GGA-PBE run on InSb-I finished: atomic volume = 36.5 A^3/atom; vs observed: volume = 33.85 Å³/atom (diffraction)
PET-MAD-S 1.6 (machine-learned potential) run on B₂NP (space group R3m) finished: Voigt–Reuss–Hill shear modulus = 163.3 GPa, E_VRH = 395.3 GPa, elastic stiffness coefficient c11 = 388.4 GPa, elastic stiffness coefficient c12 = 134.8 GPa, elastic stiffness coefficient c13 = 99.88 GPa, elastic stiffness coefficient c33 = 631.2 GPa
GGA-PBEsol run on ZrSSe, isolated sheet, +2% in-plane biaxial strain finished: electron effective mass m* = 0.47 m_e
EAM (force field) run on L10 NiFe, under 5 GPa (remark: without LO-TO splitting) finished: maximum zone-center phonon frequency (no LO-TO splitting) = 538 cm⁻¹
GGA-PBEsol run on Sr2MnCoO6 (space group P4/mmm), -1% uniaxial strain along [110] finished: average DOS within approximately ±0.2 eV of the Fermi level = 0.609 states/eV per atom, spin polarisation in the vicinity of the Fermi level = 3.04 %, largest on-site spin moment = 2.185 μ_B, strain energy E_s = 0.735 meV atom⁻¹, axial stress under uniaxial loading (tensile positive) = -2.035 GPa
GGA-PBEsol run on NaCuSe (space group P4/nmm), uniaxial strain ∥ [110]: +1% finished: a = 4.038 Å, cell parameter along the c axis = 6.799 Å, ρ = 4.960 g/cm3, mean nearest-neighbour distance = 2.657 Å, distance from copper to the closest atom in its first coordination shell = 2.513 Å, largest Cu–ligand distance in the first coordination shell = 2.513 Å; vs observed: unstrained NaCuSe (P4/nmm): a = 4.1, c = 6.82 Å (diffraction)
RPBE+SOC run on HfTaN₂ (space group P-6m2), uniaxial strain ∥ [0001]: +0.5% finished: average DOS within approximately ±0.2 eV of the Fermi level = 0.310 states/eV per atom, ⟨v_F⟩ = 4.933 10⁵ m/s
r2SCAN+rVV10 run on TaWMo₂Se₈ (space group Cm), uniaxial strain ∥ [010]: +1.5% finished: atomic volume = 21.2 A^3/atom
GGA-PBEsol run on TaAs (space group I4₁md) finished: atomic volume = 17.1 A^3/atom
GGA-PBEsol run on CoS₂ (space group Pa-3) finished: average DOS within approximately ±0.4 eV of the Fermi level = 0.576 states/eV per atom, spin polarisation in the vicinity of the Fermi level = 24.89 %, largest on-site spin moment = 0.730 μ_B; vs observed: ordered moment = 0.85 μB (for Co, neutron diffraction)
GGA-PBE run on spinel CdIn₂Se₄ (space group Fd-3m) finished: Voigt–Reuss–Hill shear modulus = 16.32 GPa, E_VRH = 44.25 GPa, elastic stiffness coefficient c11 = 61.30 GPa, elastic stiffness coefficient c12 = 46.23 GPa, elastic stiffness coefficient c44 = 27.18 GPa, Poisson's ratio (Voigt–Reuss–Hill average) = 0.356
SCAN run on NbVW₂ (space group P2/m) finished: average DOS within approximately ±0.2 eV of the Fermi level = 0.777 states/eV per atom, ⟨v_F⟩ = 4.963 10⁵ m/s
GGA-PBE run on PtPdGeSi (space group Pmn2₁) finished: largest Si–ligand distance in the first coordination shell = 2.590 Å
GGA-PBE run on anatase TiO2 (space group I41/amd), -1% uniaxial strain along [110] finished: min. optical phonon freq. at Γ (imag. as negative) = 121.2 cm⁻¹
GGA-PBE run on Hf₃VO₈ (space group Amm2) finished: atomic volume = 10.9 A^3/atom
GGA-PBEsol run on ordered Sn₀.₂Si₀.₈ (space group R3m), -0.75% isotropic strain within the (0001) plane finished: atomic volume = 22.4 A^3/atom
GGA-PBE run on PrZn5 (space group P6/mmm) finished: ρ = 7.169 g/cm3, mean nearest-neighbour distance = 2.725 Å, a = 5.415 Å, cell parameter along the c axis = 4.267 Å, mean Pr-site bond distance (CN = 18) = 3.340 Å
rev-vdW-DF2 run on LaTaP2I2 (space group R-3m) (remark: doubtful) finished: average DOS within approximately ±0.2 eV of the Fermi level = 0.333 states/eV per atom
PBEsol+D3 run on rock-salt CuCl (remark: doubtful: it includes the strain energy of another functional's geometry) finished: energy difference ΔE with respect to the wurtzite phase = 158.9 meV atom⁻¹
vdW-DF-cx run on thiospinel CuFeCr₄S₈ (remark: not the ground state) finished: average DOS within approximately ±0.4 eV of the Fermi level = 0.542 states/eV per atom, spin polarisation in the vicinity of the Fermi level = 7.11 %, largest on-site spin moment = 3.171 μ_B; vs observed: ordered moment = 3.06 μB (powder, for Fe, neutron diffraction)
PET-OMat-S (machine-learned potential) run on W₂MoCrN₄ (space group P3m1) finished: Voigt–Reuss–Hill shear modulus = 179.4 GPa, E_VRH = 449.9 GPa, elastic stiffness coefficient c11 = 531.5 GPa, elastic stiffness coefficient c12 = 190.7 GPa, elastic stiffness coefficient c13 = 160.9 GPa, elastic stiffness coefficient c33 = 661.8 GPa
GFN1-xTB (tight binding) run on Si2CGe (space group Pm), +1.6% uniaxial strain along [001] finished: average DOS within approximately ±0.2 eV of the Fermi level = 0.065 states/eV per atom, strain energy E_s = 2.243 meV atom⁻¹, axial stress under uniaxial loading (tensile positive) = 2.602 GPa
rev-vdW-DF2+U run on CdZnTeSe (space group I2₁2₁2₁) finished: calculated E_g = 0.72 eV
GGA-PBE run on RbI (space group P6₃/mmc), under 1 GPa finished: atomic volume = 48.2 A^3/atom; vs observed: RbI (Fm-3m) at ambient pressure: volume = 49.47 Å³/atom (diffraction)
GGA-PBE run on ZnTe (space group Cmcm) finished: average DOS within approximately ±0.4 eV of the Fermi level = 0.278 states/eV per atom
PET-OMat-S (machine-learned potential) run on TaSi₂ (space group I4/mmm) finished: atomic volume = 14.8 A^3/atom; vs observed: TaSi2 (P6422): volume = 14.47 Å³/atom (diffraction)
r2SCAN meta-GGA run on GaAlO₃ (space group R3m) finished: ρ = 5.049 g/cm3, mean nearest-neighbour distance = 1.884 Å, a = 3.066 Å, cell parameter along the c axis = 17.54 Å, mean Ga-site bond distance (CN = 6) = 2.031 Å
MACE-MPA-0 (machine-learned potential) run on Pb₂ScNbO₆ (space group Pmm2) finished: atomic volume = 14.5 A^3/atom
GGA-PBE run on RhCu (space group Pmma) finished: min. optical phonon freq. at Γ (imag. as negative) = 101.3 cm⁻¹
r2SCAN meta-GGA run on C15 ZrMo2 (space group Fd-3m) finished: a = 7.592 Å, ρ = 8.595 g/cm3, mean nearest-neighbour distance = 2.839 Å, distance from molybdenum to the closest atom in its first coordination shell = 2.684 Å, largest Mo–ligand distance in the first coordination shell = 2.684 Å; vs observed: a = 7.596 Å (C15), density = 8605 kg/m³, or 8.605 g/cm³ (C15 Laves, polycrystal, X-ray density)
GGA-PBEsol run on BaPb (space group Cmcm), +1.6% biaxial (001) strain at constant perpendicular cell length finished: average DOS within approximately ±0.2 eV of the Fermi level = 0.450 states/eV per atom, strain energy E_s = 4.137 meV atom⁻¹, mean in-plane normal stress in the tension-positive convention = 0.990 GPa
revTPSS run on Rh₂O₃ (space group R-3c), +1% isotropic strain within the (10-10) plane finished: electron effective mass m* = 2.46 m_e